Computed values

HSE06 hybrid DFT gives the zinc chromium fluoride ZnCrF₆ in R3̄ a volume of 12.9 Å³/atom.
mBEEF predicts that FrTlIBr in P2/m has a volume of 50.3 Å³/atom.
CHGNet 0.3.0 (machine-learned potential) gives Cs₂MoOBr₅ in I4mm (under biaxial strain of -3% in the (001) plane) a volume of 35.9 Å³/atom.
MACE-MPA-0+D3(BJ) (machine-learned potential) predicts that PbCd₃Se₃Te in Pmm2 (under biaxial strain of -1.5% in the (010) plane) has a volume of 32.8 Å³/atom.
PET-MAD-S 1.6 (machine-learned potential) predicts that the magnesium zinc oxide MgZnO₂ in P4̄m2 (uniaxial [001] strain of +2%) has a volume of 11.9 Å³/atom.
N12 predicts that the copper titanium arsenide CuTi₂As₃ in P4̄m2 has a volume of 15.2 Å³/atom.
DFT (PBEsol) predicts that AlBP2 in Pmc21 has a volume of 15.7 Å³/atom.
HISS gives CrCu₃Te₂Se₂ in Cmm2 a volume of 24.8 Å³/atom.
r2SCAN meta-GGA gives L12 TiIr₃ (under biaxial strain of -1% in the (001) plane) a volume of 14.1 Å³/atom. As measured, unstrained TiIr3 (Pm-3m) has a volume of 14.36 Å³/atom (diffraction).
HSE12s predicts that Na2AuCoO4 in Cm has a volume of 14.1 Å³/atom.
r2SCAN meta-GGA predicts that BeZn3S2Se2 in Amm2 has a volume of 19.7 Å³/atom.
HSE06 hybrid DFT gives Cs₂KRbAu₂P₂ in Pm (at a pressure of 8 GPa) a volume of 26.2 Å³/atom.